crystal & space group & system & measured & method & calculated band gap [eV] \\
\hline
AlN$_{2}$Y & P$\bar{4}$m2 & - & - & HSE06@PBE & 1.99 \\
AlO$_{3}$Sc & C2/m & - & - & WC & 3.97 \\
Al$_{3}$GaIn$_{2}$N$_{6}$ & P31m & P31m order with 67% unlike pairs & - & DFT-HSE06 & 2.61 \\
zinc-blende ZnS & F-43m & +0.5% biaxial strain in the (111) plane & unstrained ZnS (sphalerite, F-43m): band gap 3.6 eV & DFT-r2SCAN & 2.66 \\
AlAs$_{3}$In$_{2}$ & I$\bar{4}$m2 & -2% uniaxial strain along [110] & - & HSE06@PBE & 0.88 \\
cubic Cl$_{6}$K$_{2}$Te & Fm$\bar{3}$m & - & - & DFT-r2SCAN & 2.65 \\
F$_{4}$KY & R$\bar{3}$m & +1.5% shear strain between [0001] and [1-100] & - & DFT-PBE & 7.11 \\
α-Li$_{2}$O & - & +1.6% biaxial strain in the (111) plane, other dimensions held & unstrained Li2O (Fm-3m): band gap 8.0 eV (single crystal) & GW (G0W0 from PBE) & 7.16 \\
ordered InP$_{0.5}$As$_{0.5}$ & P$\bar{4}$m2 & - & - & DFT-HSE06 & 0.66 \\
ordered NiSi$_{0.25}$Ge$_{0.75}$ & Pm & +2% uniaxial strain along [010] & - & DFT-PBE & 0.00 \\
AgSTeY & Pmm2 & - & - & DFT-HSE06 & 0.70 \\
Cd$_{3}$Mg$_{3}$SeTe$_{5}$ & P3m1 & - & - & DFT-PBEsol & 0.71 \\
halite (ClNa) & - & - & band gap 8.4 eV (rocksalt, 80 K, direct, Γ15(3/2)-Γ1 interband threshold, optical absorption) & DFT-PBEsol & 4.99 \\
ordered ZrS$_{0.5}$Se$_{1.5}$ & - & two-dimensional (2D) nanosheet & - & MS2 & 0.63 \\
GaAlAsSb & R3m & +1.6% biaxial strain in the (0001) plane & - & HSE06@PBE & 0.73 \\
AlCuTi$_{2}$ & P4/mmm & +5.4% shear strain between [001] and [110] & - & DFT-r2SCAN & 0.00 \\
Al2PSb & P-4m2 & -2.4% uniaxial strain along [100] & - & PBE+D3 & 0.39 \\
rhombohedral AgHV$_2$O$_6$ & R3 & - & - & mBJ & 1.23 \\
CuGaSTe & I2$_{1}$2$_{1}$2$_{1}$ & -2.4% biaxial strain in the (010) plane & - & HSEsol & 1.17 \\
NbO$_{8}$V$_{2}$W & Imm2 & - & - & DFT-PBEsol & 0.00 \\
AlMnRuTa & F$\bar{4}$3m & - & - & DFT-r2SCAN & 0.00 \\
Al$_{2}$NP & R3m & - & - & TPSS & 0.00 \\
monoclinic AlGaIn2P4 & Cm, No. 8 & - & Al0.25Ga0.25In0.5P (alloy, F-43m): band gap 2.25 eV (disordered alloy, at direct-indirect crossover composition) & GW (G0W0 from PBEsol) & 1.93 \\
hcp Ni & P6$_{3}$/mmc & spins alternating (0001) planes & Ni (Fm-3m): band gap 0 eV (a metal, no gap) & DFT-PBEsol & 0.00 \\